Simulation summary

At the vdW-DF2 level, CuSiO₃·H₂O dioptase shows a lattice constant a of 14.933 Å and a lattice constant c of 7.968 Å. Experiment gives it a = 14.61, c = 7.8 Å (dioptase (phenacite type)).
According to r2SCAN+D3, LaIr3 in R-3m has a lattice constant a of 5.363 Å and a lattice constant c of 26.452 Å. As measured, it has a = 5.32, c = 26.34 Å (rhombohedral PuNi3 type, hexagonal setting, diffraction).
At the SCAN level, C15 LaRu₂ in Fd3̄m shows a lattice constant a of 7.651 Å. In the lab, LaRu2 (Fd-3m) shows a = 7.702 Å (cubic Laves phase, MgCu2 type).
According to DFT-LDA, pyrite-type OsTe₂ has a lattice constant a of 6.359 Å. As measured, OsTe2 (Pa-3) has a = 6.382 Å (pyrite type).
According to r2SCANh, B2 CoZr in Pm3̄m has a lattice constant a of 3.231 Å. Experiment gives it a = 3.197 Å (B2).
According to r2SCAN+D4, AgBiP2Se6 in R-3 has a lattice constant a of 6.673 Å and a lattice constant c of 40.329 Å. Experimentally, it has a = 6.644, c = 39.636 Å (powder X-ray diffraction).
According to r2SCANh, spinel CdS₄Yb₂ has a lattice constant a of 11.098 Å. Measurements on it find a = 11.055 Å (spinel).
At the AM05 level, monoclinic Bi₃ClO₄ in C2/c shows a lattice constant a of 19.399 Å, a lattice constant b of 5.717 Å, a lattice constant c of 5.739 Å and a cell angle β of 106.82 degrees.